First-principles data

- delafossite RhCuO2, V_Cu⁰ defect, 28-atom supercell at +3% (0001) epitaxial strain: GGA-PBE (remark: doubtful) calculated widest gap near the Fermi level 0.550 eV; vs measured: RhCuO2 (R-3m): optical gap = 1.9 eV (roughly, at an unstated temperature, by diffuse reflectance, on a powder)